Calculated properties

[GLLB-SC] zinc-blende boron arsenide, at 7.5 GPa: average electron effective mass = 0.29 m0
[DFT (LDA)] ScGaN2 (R-3m): average electron effective mass = 0.48 m0
[DFT-PBEsol] BN (F-43m), -3% biaxial strain in the (110) plane: average electron effective mass = 0.38 m0
[DFT-PBEsol] nitratine (NaNO3) (R-3c), at 7.5 GPa (remark: doubtful): average electron effective mass = 2.72 m0
[DFT (LDA)] antifluorite rubidium selenide (Fm-3m), -2.25% equibiaxial strain in (001), other strain components zero: average electron effective mass = 0.30 m0
[DFT-r2SCAN] Tl2NaRhF6 (Fm-3m): average electron effective mass = 1.06 m0
[PBEsol+D3(BJ)] zinc-blende AlP (F-43m): average electron effective mass = 0.31 m0
[GLLB-SC] CaMg2Sb2 (P-3m1): average electron effective mass = 0.32 m0
[PBE+D3] sphalerite-type cadmium telluride: average electron effective mass = 0.07 m0 [measured: electron mass = 0.11 m_e (density-of-states)]
[DFT-PBE] zinc-blende boron phosphide: average electron effective mass = 0.31 m0 [measured: electron mass = 0.67 m_e (zincblende, 300 K)]
[DFT-PBE] wurtzite zinc sulfide, -2% uniaxial strain parallel to [0001]: average electron effective mass = 0.18 m0 [measured: unstrained ZnS (P63mc): electron mass = 0.28 m_e (experimental value quoted from Madelung's 1992 compilation)]
[PBE+D3(BJ)] cristobalite-type boron arsenate: average electron effective mass = 0.70 m0